SiO2 (space group Ima2), -0.75% uniaxial strain along [100]
functional: DFT-PBEsol
volume: 18 Å³/atom
lab value: unstrained SiO2 (P3121): volume 12.58 Å³/atom (diffraction)

Ti2Ta2Ru5Al (space group Amm2), +2% uniaxial strain along [001], other dimensions held
functional: DFT-PBEsol
remark: doubtful
mean density of states in a window of roughly ±0.2 eV centred on E$_{F}$: 0.363 states/eV per atom

Li2Ni2SbO6 (space group C2221)
functional: PBE+U
ΔH$_{f}$: -1.7 eV atom⁻¹

Al$_{7}$Ni (space group C2/m), -0.75% biaxial strain in the (001) plane
functional: DFT-r2SCAN
remark: doubtful: the k-mesh, or the interpolation on it, may be too coarse
mean density of states in a window of roughly ±0.2 eV centred on E$_{F}$: 0.380 states/eV per atom

Cl$_{2}$CsI (space group R$\bar{3}$m), +1.5% shear strain between [0001] and [1-100]
functional: GW (G0W0@PBE)
calculated VBM–CBM gap: 4.4 eV

SnSi7C8 (space group Cm)
functional: DFT-r2SCAN
remark: doubtful
electron effective mass m*: 0.35 mₑ

VTaSi2 (space group Pmmm), at 10 GPa
functional: PET-OMAD-S (machine-learned potential)
volume: 13 Å³/atom

Al$_{2}$LuO$_{6}$Y (space group I$\bar{4}$2m)
functional: DFT (LDA)
electron effective mass m*: 0.66 mₑ

CZn$_{2}$ (space group Fm$\bar{3}$m)
functional: AM05
remark: without LO-TO splitting
ω$_{max}$(Γ): 267 cm-1

Cl$_{3}$Ga$_{4}$N$_{3}$, nanosheet
functional: DFT (LDA)
remark: doubtful
valence band maximum below the vacuum level: 6.8 eV

ordered CdS$_{0.5}$Te$_{0.5}$ (space group P$\bar{4}$m2)
functional: DFT-PBE
hole effective mass (harmonic mean over directions): 0.159 mₑ

Li2TaNbO6 (space group R3), -2% biaxial strain in the (0001) plane
functional: DFT-PBEsol
hole effective mass (harmonic mean over directions): 1.880 mₑ
E$_{strained}$ − E$_{unstrained}$: 6.772 meV atom⁻¹
direction-averaged in-plane stress σ$_{ip}$ (positive for tension): -4.906 GPa

ordered Zr$_{0.75}$Ti$_{0.25}$Se$_{2}$ (space group Pmm2)
functional: HSEsol
calculated VBM–CBM gap: 0.9 eV

ordered In$_{0.125}$Ga$_{0.875}$Se (space group P3m1), +3.6% shear strain between [1-100] and [0001]
functional: HSE06@PBE
calculated direct band gap: 1.509 eV

AlGaSSe (space group P3m1)
functional: optB88-vdW
hole effective mass (harmonic mean over directions): 0.400 mₑ

B2NP (space group R3m)
functional: HSE06@PBE
calculated direct band gap: 2.285 eV

InGaN2 (space group P-4m2)
functional: DFT-PBE
volume: 14 Å³/atom

InLaO$_{4}$Sr (space group I4mm)
functional: DFT-PBEsol
volume: 15 Å³/atom

GeO$_{8}$Zr$_{3}$ (space group C2/m)
functional: DFT-PBE
hole effective mass (harmonic mean over directions): 2.103 mₑ
Hill shear modulus: 95.42 GPa
E$_{VRH}$: 245.8 GPa
Poisson's ratio (Voigt–Reuss–Hill average): 0.288
longitudinal wave velocity of the polycrystalline aggregate: 7.728 km s⁻¹

GeO$_{2}$Pb (space group P4/nmm)
functional: DFT-PBE
remark: doubtful
hole effective mass (harmonic mean over directions): 1.084 mₑ

SeTeW (space group P6$_{3}$mc), +0.75% biaxial strain in the (0001) plane
functional: r²SCAN+D3(BJ)
volume: 23 Å³/atom

BrPV, nanosheet, +2% biaxial strain in its plane
functional: DFT (LDA)
remark: doubtful: the smearing may have much effect on the result
largest atomic spin magnetic moment: 0.000 μ_B

HgSe (space group P3$_{2}$21)
functional: DFT-PBE
remark: without LO-TO splitting
ω$_{max}$(Γ): 220 cm-1
lab value: HgSe (F-43m): highest zone-centre phonon 133 cm⁻¹ (90 K, Raman scattering)

ordered Hf$_{0.5}$Ti$_{0.5}$Si (space group P2$_{1}$/m), +2% uniaxial strain along [010]
functional: DFT (LDA)
lattice constant a: 5.055 Å
cell parameter along the b axis: 3.733 Å
lattice parameter c: 6.573 Å
calculated density: 7.566 g cm⁻³
average nearest-neighbor distance ⟨d$_{NN}$⟩: 2.517 Å
shortest Hf–X distance (X in the first shell): 2.614 Å

AgCrSe$_{2}$ (space group R3m), -1.5% biaxial strain in the (11-20) plane
functional: DFT-PBE
volume: 21 Å³/atom
lab value: unstrained AgCrSe2 (R3m): volume 20.66 Å³/atom (4 K, diffraction)

CaO$_{6}$SrTi$_{2}$ (space group P4/mmm)
functional: DFT-PBEsol
lattice constant a: 5.474 Å
lattice parameter c: 3.869 Å
calculated density: 4.575 g cm⁻³
average nearest-neighbor distance ⟨d$_{NN}$⟩: 2.094 Å

HfTa2MoC4 (space group R3m), +3% uniaxial strain along [1-100], other dimensions held
functional: WC
mean density of states in a window of roughly ±0.2 eV centred on E$_{F}$: 0.341 states/eV per atom

GeSi$_{3}$TaW (space group P4mm)
functional: LDA+SOC
remark: doubtful: it includes the strain energy of another functional's geometry
ΔH$_{f}$: -0.4 eV atom⁻¹

ordered Al$_{0.25}$In$_{0.75}$P (space group P$\bar{4}$3m)
functional: WC
frequency of the lowest Γ-point optical mode (negative values denote imaginary frequencies): 63.47 cm-1

O$_{3}$PbZr (space group P4mm), on the lattice of PbTiO3
functional: MS2
electron effective mass m*: 0.28 mₑ

hcp Re (space group P63/mmc)
functional: PET-OMat-S (machine-learned potential)
frequency of the lowest Γ-point optical mode (negative values denote imaginary frequencies): 102.9 cm-1

skutterudite IrSb$_{3}$, -1.6% uniaxial strain along [111]
functional: DFT-r2SCAN
remark: without LO-TO splitting
ω$_{max}$(Γ): 214 cm-1